formula; space group; system; method; remark; result; observed
trigonal Cd3Mg3SSe5; P3m1; -; M06-SX; -; electron band mass 0.17 m₀; -
Ag2LiSbS4; I-42m; -; WC; -; wavenumber of the lowest-lying optical phonon at the Brillouin zone centre (negative if imaginary) 27.20 cm-1; -
rhombohedral Mo3Se4; R-3m; -; rVV10; not the ground state; "second-order elastic constant C13 39.53 GPa; second-order elastic constant C33 66.34 GPa; second-order elastic constant C44 21.47 GPa; maximum site-projected spin moment 2.234 μ_B; VRH Poisson's ratio 0.320"; -
KLaTe4; P4/nbm; -; DFT-PBEsol; -; "VRH shear modulus G 15.37 GPa; E_Hill 38.61 GPa; second-order elastic constant C11 54.06 GPa; second-order elastic constant C12 30.84 GPa; second-order elastic constant C13 12.89 GPa"; -
rhombohedral AgTmSe2; R-3m; -; DFT (LDA); -; "density of states within about 0.2 eV of the Fermi energy 3.946 states/eV per atom; average band velocity magnitude at E_F 0.571 10⁵ m/s; spin polarisation of the electronic states near the Fermi level -85.16 %; maximum site-projected spin moment 1.454 μ_B"; -
TlNO2; P3121; -1.2% biaxial strain in the (0001) plane; RS-DDH; -; calculated energy band gap 3.68 eV; -
triclinic CuS2O7; P-1; pressurized to 3 GPa; DFT-PBEsol; -; V/N 12.7 Å3/atom; -
orthorhombic Nb2SbO7F; Cmmm; -1.5% isotropic strain within the (001) plane; SevenNet-l3i5 (machine-learned potential); -; V/N 12.2 Å3/atom; -
monoclinic Co2NiAg; P2_1/m; -; PET-OMat-S (machine-learned potential); -; formation energy per atom 0.28 eV/atom; -
corundum-type V2O3; R-3c; +3.38% shear strain between [0001] and [11-20]; DFT-PBEsol; -; "density of states within about 0.2 eV of the Fermi energy 0.326 states/eV per atom; spin polarisation of the electronic states near the Fermi level 23.44 %; maximum site-projected spin moment 1.016 μ_B"; unstrained V2O3 (R-3c): ordered moment 1.2 μB (for V)
monoclinic ordered Hf0.25Zr0.75Se3; Cm; uniaxially strained by +1.5% along [010]; DFT-r2SCAN; doubtful; electron band mass 0.46 m₀; -
tetragonal CrRh4; I4/m; -1% isotropic strain within the (001) plane; DFT-PBEsol; -; total magnetic moment per atom 0.25 μ_B/atom; -
hexagonal VAlO3; P6_3/mmc; FM configuration; mBEEF; -; maximum site-projected spin moment 1.936 μ_B; -
tetragonal Sr2CaRuO6; I4/m; (001) biaxial strain, ε_∥ = -2.4%, ε_⊥ = 0; DFT-r2SCAN; -; total magnetic moment per atom 0.20 μ_B/atom; -
trigonal HgB2C8N8; P-3m1; pressurized to 1.5 GPa; DFT (LDA); doubtful; directional harmonic mean hole mass ⟨1/m_h*⟩⁻¹ 5.233 m₀; -
L10 FePt; -; -; DFT-PBEsol; -; total magnetic moment per atom 1.60 μ_B/atom; net moment 1.7 μB/atom